DFT results

- orthorhombic Ti₃Co₂Si₃ (space group #63): PBE volume 13.7 Å³/atom
- Ag2In (space group R-3m): PBE volume 20.1 Å³/atom
- ilmenite-type sodium niobium oxide (space group #148): SevenNet-0 (machine-learned potential) volume 13.5 Å³/atom; vs measured: volume 12.83 Å³/atom (diffraction)
- indium(III) antimonide-I: PET-OMAD-S (machine-learned potential) volume 34.6 Å³/atom; vs measured: volume 34.12 Å³/atom (diffraction)